Computed values

sylvite (KCl) | PBE+D3(BJ) | volume 31.0 Å³ per atom; vs lab value: volume = 31.15 Å³/atom (diffraction)
Ag1 Au3 Sb1 in P2/m | LDA | theoretical band gap 0.00 eV
HfNbC2 in P4/mmm, +3% biaxial strain in the (001) plane | PET-OMat-S (machine-learned potential) | lowest optical phonon at the zone centre (negative if imaginary) 172.0 cm⁻¹
Cd1 O4 Sn2 Zn1 in P4/mmm | r2SCAN (remark: doubtful: it includes the strain energy of another functional's geometry) | formation energy -0.94 eV per atom